DFT results

Al2O3 (R3m); DFT-LDA; computed smallest direct gap 4.224 eV; vs experimental value: Al2O3 (R-3c): band gap = 8.8 eV
Ga<sub>4</sub>Al<sub>2</sub>PSb<sub>5</sub> (P3m1, No. 156); DFT (PBEsol); lowest optical phonon at the zone centre (negative if imaginary) 30.27 cm⁻¹